1. pyrite-type HAlO2: PBEsol atomic volume 6.8 Å³ per atom [lab value: HAlO2 (Pnma): volume = 7.38 Å³/atom (diffraction)]
2. TiNb2Si6 (C222, No. 21): PBE enthalpy of formation -0.56 eV per atom